DFT results

Calculations on cubic perovskite CsCaF3 in Pm-3m with revPBE yield a calculated band gap of 6.83 eV. Calculations on CaCN2 in R-3m (-0.75% biaxial strain in the (0001) plane) with WC (remark: without LO-TO splitting) yield a highest zone-center phonon frequency of 2064 cm-1. Measurements on unstrained CaCN2 (R-3m) find a highest zone-centre phonon of 2031 cm⁻¹ (powder, IR absorption). With PBEsol, we obtain for HfN in P63/mmc (remark: without LO-TO splitting) a highest zone-center phonon frequency of 661 cm-1. Calculations on MgGeO3 in R-3c with PET-MAD-S 1.6 (machine-learned potential) (remark: without LO-TO splitting) yield a highest zone-center phonon frequency of 807 cm-1. Experimentally, MgGeO3 (R-3) has a highest zone-centre phonon of 719 cm⁻¹ (powder, 293 K, Raman spectroscopy). Calculations on cubic CdF2 (at 5 GPa) with HSE06@PBE yield a calculated smallest direct gap of 5.723 eV. As measured, CdF2 (Fm-3m) at ambient pressure has a smallest direct gap of 8.7 eV. Calculations on ZnTe (+1.6% biaxial strain in the (001) plane) with revPBE yield a calculated band gap of 0.89 eV. When unstrained ZnTe (cubic, F-43m) is measured, the band gap is 2.26 eV (300 K). Calculations on rock-salt BaS in Fm-3m with rev-vdW-DF2 yield a hole mass (harmonic mean over directions) of 0.581 m_e. With SCAN, we obtain for TaMo in Pm-3m a volume of 16.4 Å³/atom. With PBEsol, we obtain for HfZrCAs in P4/mmm a bulk modulus of 170 GPa. With r2SCAN, we obtain for ZrWC2 in P-6m2 a lowest optical phonon at the zone centre (negative if imaginary) of 161.6 cm⁻¹, a resistivity from phonons at 300 K (in the basal plane) of 33.73 μΩ cm, a resistivity from phonons at 300 K (along c) of 17.81 μΩ cm, an electron-phonon coupling constant λ of 0.326 and an electrons' mean free path at 300 K of 13.14 nm. With PET-OMAD-S (machine-learned potential), we obtain for ordered Cd0.5Hg0.5Te in R3m a bulk modulus of 39 GPa. Calculations on α-Ti in P63/mmc (-1.6% biaxial strain in the (0001) plane) with GFN1-xTB (tight binding) yield a lowest optical phonon at the zone centre (negative if imaginary) of 149.8 cm⁻¹.